Simulation summary

Compound & Space group & Method & Cell volume per atom [Å3/atom] & experimental value \\
\hline
Zr8O2N3 & R-3m & r²SCAN & 14.9 & - \\
Rb$_3$CuO$_2$ & P2$_1$/c & r2SCAN+U & 23.5 & volume 23.79 Å³/atom (diffraction) \\
CaMg$_8$Pd$_4$ & I4/mmm & r²SCAN & 19.2 & - \\
Ir4Si5 & P21/m & r²SCAN & 14.5 & - \\
CsCl-type MgRh & Pm-3m & GGA-PBEsol & 14.6 & volume 14.88 Å³/atom (diffraction) \\
Th2S3-type Ti$_2$O$_3$ & - & r2SCANh & 8.9 & Ti2O3 (R-3c): volume 10.44 Å³/atom (diffraction) \\
V$_5$S$_4$ & I4/m & GGA-PBEsol & 13.6 & volume 14.47 Å³/atom (diffraction) \\
zircon-type ScPO$_4$ & I4$_1$/amd & HSE & 10.5 & volume 10.50 Å³/atom (diffraction) \\
WRu2 & Cmcm & r2SCAN+rVV10 & 14.2 & - \\
tsumoite (BiTe) & - & GGA-PBEsol & 33.6 & volume 33.94 Å³/atom (diffraction) \\
SnAsTe$_3$ & R3m & r2SCAN+rVV10 & 29.9 & - \\
beta-GaS & P63/mmc & HSE06+D3 & 20.9 & volume 21.57 Å³/atom (diffraction) \\
Hf$_2$Hg & I4/mmm & r2SCAN+rVV10 & 21.2 & - \\
CrAu5 & Cmmm & r2SCAN+rVV10 & 16.9 & - \\
orthorhombic BaH$_2$ & - & optB86b-vdW & 18.0 & volume 18.54 Å³/atom (diffraction) \\
Mn$_2$Ni & Pnma & r²SCAN & 12.9 & - \\
CaMnSnO4 & Pnma & r2SCAN+U & 12.6 & - \\
CuIn$_3$Se$_5$ & P1 & r²SCAN & 27.4 & - \\
Y6C2O2N & C2/m & HSE & 16.6 & - \\
IrB$_3$ & P6$_3$/mmc & r²SCAN & 8.5 & - \\
Tl$_2$GeSe$_3$ & P$\bar{1}$ & r²SCAN & 30.5 & - \\
Mn$_3$Ni$_9$Ga$_4$ & P4/mmm & r²SCAN & 11.8 & - \\
CsCl-type OsAl & - & GGA-PBEsol & 13.4 & - \\
magnesite (MgCO$_3$) & R$\bar{3}$c & r²SCAN & 9.3 & volume 9.31 Å³/atom (diffraction) \\